Calculated properties

formula & space group & case & method & remark & result & measured \\
\hline
ZrCO4 & P-1 & - & r2SCAN+rVV10 & - & formation energy -2.54 eV/atom & - \\
Y2TaPdS6 & P2_1/c & - & r2SCAN+rVV10 & - & formation energy -1.58 eV/atom & - \\
NaFe2SbO6 & Pbcm & (011) facet & r2SCAN+U & - & specific surface energy 0.98 J/m^2 & - \\
CaHg2As2 & P-3m1 & - & r2SCAN & - & ρ 7.95 g/cm^3; energy relative to competing phases 68 meV/atom; cohesive energy (E_coh) 2.21 eV/atom; total DOS at the Fermi energy 0.03 per eV per atom & - \\
FeVS2Cl2 & Cc & - & r2SCAN+D4 & - & ρ 3.34 g/cm^3; energy relative to competing phases 66 meV/atom & - \\
FeP3N6 & Pna2_1 & - & r2SCAN+rVV10 & - & magnetization M 0.00 μ_B/atom & - \\
GaV2O6 & Cm & - & HSE06 & the magnetic order is undecided & magnetization M 0.00 μ_B/atom & - \\
MoRh8 & P-6m2 & - & r2SCAN with the coupling to phonons & - & γ (r2SCAN) 36.38 mJ/(mol K²) & - \\
KLaRuH6 & F-43m & - & r2SCAN & - & G-modulus 28 GPa; modulus of elasticity 73 GPa & - \\
CoSi & P21/c & - & r2SCAN & - & G-modulus 134 GPa; modulus of elasticity 339 GPa & - \\
La3V4O12 & P4_2/mmc & - & r2SCAN & - & magnetization M 0.00 μ_B/atom & - \\
CF4 & C2/c & - & r2SCAN+rVV10 & - & mean atomic volume 11.8 A^3/atom & volume = 13.32 Å³/atom (diffraction) \\
MnVSe3F & C2/m & - & r2SCAN+rVV10 & - & mean atomic volume 19.0 A^3/atom & - \\
anti-K2NiF4-type Ca4P2O & - & - & r2SCAN & - & formation energy -1.91 eV/atom & - \\
ZrMn2Ru3 & P-3m1 & - & r2SCAN & - & magnetization M 0.00 μ_B/atom & - \\
LuVRu4Sn2 & P4/mmm & (111) surface & r2SCAN & - & specific surface energy 2.13 J/m^2 & - \\
Y2PtAl & Amm2 & - & r2SCAN & - & mean atomic volume 23.4 A^3/atom & - \\
Zr3WN6 & Ia-3 & (111) surface & r2SCAN & - & specific surface energy 1.19 J/m^2 & - \\
CrSiTe3 & R-3 & element: Cr & r2SCAN+U+V (U and V by linear response) & - & maximum local magnetic moment (r2SCAN+U+V) 3.81 μ_B & - \\
ScTiFe2 & Cmcm & - & PBEsol & - & formation energy -0.23 eV/atom & - \\
ZrNbAl & I41md & - & r2SCAN & - & magnetization M 0.00 μ_B/atom & - \\
Zn11P6S2 & I-43m & - & r2SCAN+rVV10 & - & magnetization M 0.00 μ_B/atom & - \\
MgMoCo & Ama2 & - & r2SCAN & - & maximum magnetic moment on an individual atom 2.09 μ_B; absolute DOS spin polarization at E_F 37 % & - \\
YCrNbO7 & P-1 & - & r2SCAN+rVV10 & - & formation energy -2.76 eV/atom & - \\